Computed values

At the r²SCAN level, KInHf₂O₆ [P4/mmm, No. 123] (P = 5 GPa) shows a calculated Eg^dir of 0.943 eV.
At the LDA level, ordered In₀.₅Al₀.₅N [P3m1, No. 156] shows a calculated Eg^dir of 1.008 eV. In the lab, In0.5Al0.5N (alloy, wurtzite, P63mc) shows an optical gap of 2.56 eV (film, sputtered on sapphire, degenerate n-type 10^20-10^21 cm-3, Burstein-Moss shifted).
According to HSE, Mg2TiGeO6 [R3] (on the lattice of Mg2SnGeO6) has a calculated Eg^dir of 4.695 eV.
At the GW (G0W0 from PBE) level, ordered GaTe₀.₅Se₀.₅ [P6̄m2, No. 187] (P = 2 GPa) (remark: doubtful: the step to a band edge, which was taken from another method's bands, may not hold here) shows a calculated Eg^dir of 0.784 eV. Measurements on GaTe0.5Se0.5 (alloy, monoclinic, C2/m) find a band gap of 1.8 eV (nanostructure, photoluminescence).
According to GW (G0W0 from PBE), sodium bromide [Fm3̄m, No. 225] (at the lattice parameters of NaCl) has a calculated Eg^dir of 7.266 eV. In experiments on unstrained NaBr (rock salt, Fm-3m), the band gap is 7.1 eV (mostly low-temperature values).
At the PBE+D3 level, β-quartz germanium(IV) oxide shows a calculated Eg^dir of 3.051 eV. Experiment gives GeO2 (rutile, P42/mnm) a band gap of 4.6 eV (single crystal, spectroscopic ellipsometry).
At the PBE0@PBE level, GeSiO4 [Cmmm] (+0.75% uniaxial strain along [100]) shows a calculated Eg^dir of 5.759 eV.
At the GFN1-xTB (tight binding) level, 21R-carborundum [R3m, No. 160] shows a calculated Eg^dir of 2.941 eV. In experiments on SiC (3C, F-43m), the smallest direct gap is 6.0 eV (298 K).